Calculated properties

Within PBEsol, the (110) Hf1 O4 Si1 surface [#216] (11.6-Å-thick slab) is found to have a mean distance to the nearest neighbour of 1.671 Å, a distance between the film's outermost nuclei of 10.99 Å and a shortest distance between two atoms of 1.545 Å.
Within LDA, the (100) surface of Pd5Cu2 intermetallic [#12] (16.4-Å-thick slab) is found to have a surface energy of 2.24 J/m2.
Within vdW-DF-C09, the (11-20) C2 Si1 Ti1 surface [#156] (4.8-Å-thick slab) is found to have a work function of 3.97 eV.
Within LDA, RbNa intermetallic [#221] is found to have a density of states within about 0.4 eV of the Fermi level of 0.628 states/eV per atom.
the (11-20) As2 In5 P3 surface [#160] (6.4-Å-thick slab) was studied in r2SCAN, where its electron affinity equals 4.43 eV.
Within PBE+D3(BJ), an ultrathin sheet of 1T-SnS2 (3-layer) is found to have a cleavage energy of 0.34 J/m2.
Within PBEsol, a (100) surface slab of C2 N3 Rb1 (thickness ≈ 9 Å, As substituted for the outermost N) is found to have an electron affinity of 2.40 eV.
The (11-20) surface of RhCo [R-3m] (7.8 Å film) was studied in MACE-MPA-0 (machine-learned potential), where its surface energy equals 2.27 J/m2.
HfZrTa2Te8 [P2/m] was studied in LAK (remark: doubtful: it includes the strain energy of another functional's geometry), where its formation energy equals -0.48 eV/atom.
Within PET-MAD-S 1.6 (machine-learned potential), a neutral Pd interstitial in PdTe [P42/m] (32-atom cell, Te-rich) is found to have a formation energy of 1.26 eV.
Within PET-OMat-S (machine-learned potential), the iron gallium nitride Fe2GaN3 [#44] is found to have a lowest optical phonon at the zone centre (negative if imaginary) of 150.0 cm⁻¹.
The (110) surface of TiRhCoAl intermetallic [#99] (4.2-Å-thick slab) was studied in PBE, where its work function equals 4.54 eV.
A neutral S vacancy (next to 1 Al and 2 Ga) in GaAlS3 [P-1] (30-atom cell, from the pure elements) was studied in MACE-MPA-0 (machine-learned potential), where its formation energy equals 1.85 eV.
The (10-10) surface of NiZnSn2 intermetallic [#164] (3.6-Å-thick slab) was studied in PBEsol, where its mean distance to the nearest neighbour equals 2.515 Å, its distance between the film's outermost nuclei equals 1.912 Å and its shortest distance between two atoms equals 2.487 Å.
A neutral As-on-Al antisite (next to 4 Sb) in In4Al4As3Sb5 [Cm] (48-atom cell) was studied in PBEsol, where its calculated gap between filled and empty levels equals 0.000 eV.
Within r2SCAN, Ge1 Si7 Ti2 V2 [#5] (remark: doubtful: it includes the strain energy of another functional's geometry) is found to have a formation energy of -0.43 eV/atom.
Al4HfZrC5 [R3m] was studied in rev-vdW-DF2, where its density of states within about 0.4 eV of the Fermi level equals 0.153 states/eV per atom.
Within PBEsol, the (010) ferroelectric NaNO2 surface (10.8-Å-thick slab) is found to have an ionization energy of 6.21 eV.
Within MACE-MPA-0 (machine-learned potential), the (11-20) surface of lead tin selenide PbSnSe2 [#166] (8.5-Å-thick slab) is found to have a surface energy of 0.18 J/m2.
Within LDA, the (010) surface of Ni2GeSi [Pmc21] (11.2 Å film) (remark: doubtful: it includes the strain energy of another functional's geometry) is found to have a surface energy of 2.40 J/m2.
An ultrathin sheet of tin magnesium oxide SnMgO2 [#39] (1L) was studied in HSE06@PBE, where its calculated band gap equals 2.79 eV.
Within RPBE, a phosphorus dopant on an antimony site (PSb) (site 2 of 2) in Bi1 Ga4 Sb3 [#115] (1 in every 12 substituted) (remark: doubtful: it includes the strain energy of another functional's geometry) is found to have a substitution energy of 0.00 eV.
The neutral aluminum vacancy (VAl) (next to 3 N and 1 P) in Al3 N1 P2 [#156] (24 atoms per supercell) was studied in PBEsol (remark: doubtful: the moment doesn't fit the electron count, so bands are partly filled on this k-mesh), where its net spin moment of the cell equals 1.726 μB and its largest spin moment on one atom equals 0.285 μB.
NiAl4 intermetallic [#12] was studied in PBEsol, where its density of states within about 0.4 eV of the Fermi level equals 0.398 states/eV per atom.
Within revPBE, the (11-20) surface of CaCN2 [R-3m] (7.4 Å film) is found to have an electron affinity of 1.41 eV.
the (001) cubic ZrN surface (6.8-Å-thick slab) was studied in r2SCAN, where its density of states within about 0.2 eV of the Fermi level equals 0.317 states/eV per atom.
A sheet of Ti5AlI2 [I4/mmm] (1 layer) was studied in optB88-vdW (remark: doubtful: it includes the strain energy of another functional's geometry), where its formation energy equals -0.43 eV/atom.
rock-salt CaS was studied in PBE, where its shear modulus (Hill average) equals 39.18 GPa, its Young's modulus (Hill average) equals 95.69 GPa, its elastic constant C11 equals 123.5 GPa, its elastic constant C12 equals 24.02 GPa, its elastic constant C44 equals 33.38 GPa and its Poisson's ratio (Hill average) equals 0.221.
the (110) half-Heusler ScNiSb surface [#216] (8.5-Å-thick slab) was studied in PBEsol (remark: doubtful: the gap is so narrow that the bands may be crossed or inverted), where its calculated band gap equals 0.11 eV. As measured, bulk ScNiSb (F-43m) has a band gap of 0.38 eV (Arrhenius fit of resistivity).
Within PBEsol, C1 P1 Ti1 W1 [#160] is found to have a density of states within about 0.4 eV of the Fermi level of 0.492 states/eV per atom.
Within LDA, Fe1 H2 O5 S1 [#15] is found to have a lattice constant a of 6.662 Å, a lattice constant b of 7.755 Å and a lattice constant c of 7.332 Å. In experiments on it, a = 7.086, b = 7.554, c = 7.78 Å (monoclinic kieserite type (alpha), single crystal, 293 K, C2/c setting, single-crystal XRD, on the paper's own axes).
Within PBEsol, the scandium aluminum indium oxide ScAlIn2O6 [#146] is found to have a static dielectric constant of 14.9.